Calculated properties

ordered In0.75Al0.25As (space group R3m), +0.75% (0001) biaxial strain | r2SCAN+D4 | calculated electronic band gap 0.27 eV
SnGe3Si2N8 (space group Pm) | DFT (PBE) (remark: doubtful) | enthalpy of formation -0.19 eV/atom
costibite CoSbS, -3% (100) biaxial strain | optB88-vdW | calculated electronic band gap 0.00 eV; vs lab value: unstrained CoSbS (Pbca): band gap 0.62 eV (single crystal, 10 K, absorption edge in optical conductivity)
As2 Ga3 In1 Sb2 (space group Pm), -3% (001) biaxial strain | DFT (PBE) | longest Ga bond length in the first coordination shell 2.712 Å | strain perpendicular to the (001) plane 1.689 %
PtNiGeSi (space group P21) | PET-OMat-S (machine-learned potential) | cell volume per atom 14.4 Å³ per atom
Co1 Hf1 Ni1 Si2 (space group F222), ordered F222 structure | SevenNet-0 (machine-learned potential) | modulus of rigidity (Hill average) 45.47 GPa | polycrystalline Young's modulus (Hill) 125.6 GPa | highest zone-center phonon frequency of the computed cell 492.0 1/cm | ΔE relative to the I-4m2 configuration -3.332 meV per atom
As1 Nb3 P2 (space group Cm), Cm-ordered, unlike-pair fraction 25% | PBE+D2 (remark: doubtful: it includes the strain energy of another functional's geometry) | enthalpy of formation -0.95 eV/atom
zinc-blende InP (space group F-43m), +1% biaxial strain in the (001) plane, other dimensions held | PBE+D3 | E_strain 2.166 meV per atom | average in-plane stress (σxx + σyy)/2 (tensile > 0) 1.286 GPa